Simulation summary

[PBEsol] TiMo4Cr3N8 (space group P3m1), -3% biaxial strain in the (0001) plane: atomic volume = 9 Å³ per atom
[PBE] scandium(III) nitride (ScN) (space group P6₃/mmc): atomic volume = 12 Å³ per atom [experiment: ScN (Fm-3m): volume = 10.94 Å³/atom (diffraction)]
[MACE-MPA-0 (machine-learned potential)] Bi2TiFeO6 (space group Amm2), -1.5% biaxial strain in the (001) plane: atomic volume = 16 Å³ per atom
[PBE] ordered In₀.₅Ga₀.₅Te (space group I222): atomic volume = 31 Å³ per atom
[PET-OMat-S (machine-learned potential)] Co3Fe (space group Pm-3m): atomic volume = 11 Å³ per atom
[vdW-DF-cx] SnB₂CGe (space group Ima2), at 9 GPa: atomic volume = 13 Å³ per atom
[PBE] ordered Ga₀.₅Al₁.₅O₃ (space group R3̄), R-3 order with 12% unlike pairs: atomic volume = 9 Å³ per atom
[PBE] ordered Sr₀.₅Ca₀.₅S (space group R3̄m): atomic volume = 26 Å³ per atom
[PBE] Cd3S2Te (space group P-3m1): atomic volume = 23 Å³ per atom
[SevenNet-0 (machine-learned potential)] FeBiCl (iron bismuth chloride) (space group Pmn2₁) (remark: doubtful: it relaxed to a cell whose proportions differ from the given one's by over 8%): atomic volume = 24 Å³ per atom
[PBE] AlMo intermetallic (space group Cmmm): atomic volume = 15 Å³ per atom
[r²SCAN] Sr2NbTiO6 (space group P4/mmm): atomic volume = 13 Å³ per atom
[PBEsol] ScLaB₂Se₆ (space group R3̄): atomic volume = 25 Å³ per atom
[PBE+D3(BJ)] NbWS₂Se₂ (space group P3m1): atomic volume = 19 Å³ per atom
[PBE] HgCd₅S₂Se₄ (space group P3m1), +1.6% biaxial strain in the (0001) plane: atomic volume = 29 Å³ per atom
[PBEsol] scheelite strontium tungsten oxide: atomic volume = 14 Å³ per atom
[PET-OMat-S (machine-learned potential)] A15 Ta3Si (space group Pm-3n): atomic volume = 17 Å³ per atom
[r²SCAN] HfSnO4 (space group P4/mmm), at 4 GPa: atomic volume = 11 Å³ per atom
[r²SCAN] lithium metaborate (LiBO₂) (space group P2₁/c): atomic volume = 9 Å³ per atom [experiment: volume = 9.26 Å³/atom (diffraction)]
[PBE] MnP-type iron monoarsenide, -1.2% biaxial strain in the (010) plane: atomic volume = 13 Å³ per atom [experiment: unstrained FeAs (Pnma): volume = 13.81 Å³/atom (diffraction)]
[PBE] RbKDy₂S₄ (rubidium potassium dysprosium sulfide) (space group C2/m): atomic volume = 27 Å³ per atom
[PBE] PbFe₂O₄ (lead iron oxide) (space group Cc): atomic volume = 16 Å³ per atom
[PBE+D3(BJ)] rhenium selenide sulfide (ReSeS) (space group P6̄m2): atomic volume = 18 Å³ per atom
[PBE] Nb₃AsP₂ (space group Cm), Cm order with 25% unlike pairs: atomic volume = 17 Å³ per atom